crystal; symmetry; system; method; result; experiment
ordered W₀.₅Mo₀.₅Se₃; P4/mmm, #123; -; revPBE; mean atomic volume 30.7 A^3/atom; -
lithium indium telluride; R3m, #160; -; PET-OMat-S+D3(BJ) (machine-learned potential); minimum optical phonon frequency ω_min at the Γ point (imaginary modes negative) 25.52 cm⁻¹; -
W₂Mo₂BP; P2₁, #4; under uniaxial strain of +0.5% in the [100] direction; optB86b-vdW; D(E) averaged from about 0.4 eV below to about 0.4 eV above EF 0.552 states/eV per atom; -
Ti₂HfCN₂; P3m1, #156; biaxial ε∥ = -1.5%, (112̄0) plane; GGA-PBEsol; mean atomic volume 10.0 A^3/atom; -
Al₆PAs₂Sb₃; P3m1, #156; -; PET-OMat-S (machine-learned potential); "elastic stiffness constant C44 29.05 GPa; isotropic Poisson ratio (VRH) 0.263; empirically predicted hardness HV 4.872 GPa; speed of sound (longitudinal, polycrystalline) 5.185 km/s; polycrystalline transverse sound velocity 2.942 km/s; θD^el 327.6 K"; -
Sn2Ge5Pb; R3m; -; r²SCAN; mean atomic volume 28.0 A^3/atom; -
ordered GeS₀.₂₅Se₀.₇₅; Pm, #6; -; LDA; theoretical bandgap energy 0.70 eV; GeS0.25Se0.75 (alloy, Pnma): band gap = 1.27 eV (nanostructure, diffuse reflectance)
chromium(III) fluoride; R3̄c, #167; biaxial ε∥ = +1.2%, (0001) plane; PBEsol+U; mean atomic volume 11.6 A^3/atom; -